At the r2SCAN+rVV10 level, OsIr2 intermetallic [I4/mmm, tetragonal] shows a volume of 14.0 Å³/atom. At the DFT-r2SCAN level, a (1 3 0)-oriented surface of Pt5In3 intermetallic [Cmmm, orthorhombic] shows a surface energy σ of 1.19 J/m². At the DFT-r2SCAN level, Hf2MnIr intermetallic [Fm-3m, cubic] shows a theoretical density of 15.23 g/cm^3, an energy relative to the most stable decomposition products of 28 meV/atom, an atomization energy per atom of 6.38 eV/atom and a density of states at the Fermi energy of 0.14 per eV per atom. According to DFT-r2SCAN, the beryllium gallium aluminum oxide Be2Ga2Al4O11 [C2/c, monoclinic] has a ΔE_f of -2.84 eV/atom. At the DFT-r2SCAN level, Mg2SnSiN4 [Pc] shows a theoretical density of 4.29 g/cm^3, an energy relative to the most stable decomposition products of 16 meV/atom and an atomization energy per atom of 4.72 eV/atom. According to DFT-r2SCAN, Gd16Si7O36(AsO4) [P1, triclinic] has an energy relative to the most stable decomposition products of 28 meV/atom. According to DFT-r2SCAN, the tantalum nickel ruthenium carbide Ta4NiRuC [F-43m, cubic] has a volume of 14.5 Å³/atom. According to DFT-r2SCAN, helium in an interstitial position in tantalum aluminum carbide Ta2Al4C5 [R-3m, rhombohedral] has a binding energy of an extra helium atom to the host lattice of -2.02 eV, a relaxation volume of one He interstitial of 2.9 Å³ and a He-induced change in net cell magnetic moment (one atom added) of 0.00 μ_B. At the DD-r2SCANH with spin-orbit coupling level, the copper indium molybdenum oxide CuInMo2O8 [P-1, triclinic] shows a DD-r²SCANH direct–fundamental gap difference E_g,dir − E_g of 0.15 eV. According to r2SCAN+rVV10, against HSE06's band edges, an indium-on-tin substitution in magnesium hafnium tin iodide Mg3HfSn4I18 [P3, trigonal] (remark: relaxed again to a c axis 9% shorter than its try's) has a deepest defect level measured from the nearest band edge of 1.20 eV and an E_A − E_V of 1.22 eV. According to DFT-r2SCAN, Ti3GeSi5 [C2] has a magnetization M of 0.00 μB per atom. At the rev-vdW-DF2 level, Cs3Li2ZnPSeS [Pmn21] (no spin) shows a volume of 29.4 Å³/atom. At the DFT-PBEsol level, the (101) surface of Ca3Ag8BeV16O48 [P1] shows a surface energy σ of 0.45 J/m². At the DFT-r2SCAN level, TaPd12Tl3 intermetallic [P4/mmm, tetragonal] shows an incompressibility of 159 GPa. According to DFT-r2SCAN, mullite-type Bi2Ga4O9 has a theoretical density of 7.14 g/cm^3, an energy relative to the most stable decomposition products of -21 meV/atom and an atomization energy per atom of 4.61 eV/atom. According to DFT-r2SCAN, GeAs (germanium monoarsenide) [P63/m, hexagonal] has a volume of 39.3 Å³/atom. According to DFT-r2SCAN, the barium terbium oxide BaTb2O4 [Cmcm, orthorhombic] (remark: 4f moments left out) has a magnetization M of 0.00 μB per atom. At the DFT-HSE06 level, ordered Ga0.2Al0.8As0.5P0.5 [P1, triclinic] shows a theoretical minimum direct band gap of 2.59 eV, a theoretical density of 3.39 g/cm^3 and an energy relative to the most stable decomposition products of 18 meV/atom. According to DFT-r2SCAN, Ce2Ir3Al9 intermetallic [Cmcm, orthorhombic] has a Fermi velocity (RMS average) of 2.08 10⁵ m/s, an intraband plasma frequency for a-axis polarisation of 2.12 eV, a plasma energy along the b direction of 1.99 eV and a ħω_p,c of 1.53 eV. At the r2SCAN+rVV10 level, Cd7(BF4)2S6 [P-4, tetragonal] shows a ΔE_f of -1.74 eV/atom. According to DFT-r2SCAN, SiC (carborundum) [P42/mnm, tetragonal] has a volume of 10.8 Å³/atom. Experimentally, SiC (R3m) has a volume of 10.33 Å³/atom (diffraction). According to r2SCAN+rVV10, ordered Rb0.25K0.75Te [Pmm2, orthorhombic] has a volume of 44.5 Å³/atom. At the r2SCAN+U level, the barium copper oxide BaCu2O4 [P4/mnc, tetragonal] shows a theoretical density of 4.95 g/cm^3 and an energy relative to the most stable decomposition products of 56 meV/atom. According to DFT-r2SCAN, a (2 1 0)-oriented surface of LiIO3 (lithium iodate) [Pnma, orthorhombic] has a surface energy σ of 0.41 J/m². At the r2SCAN+rVV10 level, the potassium lead molybdenum sulfide KPb12MoS14 [R-3, rhombohedral] (remark: the magnetic order is undecided) shows a site magnetic moment (max.) of 2.06 μ_B, a μ_0M of 0.05 T and an energetic preference for ferromagnetism over the lowest-lying alternative ordering of 1 meV per magnetic atom. According to DFT-r2SCAN, Y4Sb3O [P4/nmm, tetragonal] has a volume of 25.9 Å³/atom. At the r2SCAN+rVV10 level, a neutral cadmium vacancy defect in AgCd4InTe2Se4 [C2, monoclinic] shows a change in net spin moment caused by a single vacancy of 0.00 μ_B. According to DFT-r2SCAN, a (1 0 0)-oriented surface of K2CuSbSe4 [I-4, tetragonal] has a surface energy σ of 0.21 J/m². At the DFT-r2SCAN level, SrLaAlTaO5N [Imm2] shows a volume of 12.1 Å³/atom. At the the study of adsorption in HSE06+D4 (starting from r2SCAN's structures) level, a (1 1 0)-oriented surface of B3 zinc(II) oxide (slab: large) (remark: at this coverage) shows an adsorption energy ΔE_H calculated with HSE06+D4 of 0.45 eV. At the DFT-HSE06 level, Mg3W2TeO12 [P2/c] shows a theoretical bandgap energy of 4.80 eV. According to DD-r2SCANH with spin-orbit coupling, Mg3Se2S [I-4m2, tetragonal] has a theoretical bandgap energy of 4.72 eV.